C6H9N3S (P-1): calculated and measured properties

Volume. Calculations give 9.27 Å³/atom with r2SCAN+rVV10. Measurements give 9.90 Å³/atom (140 K, diffraction).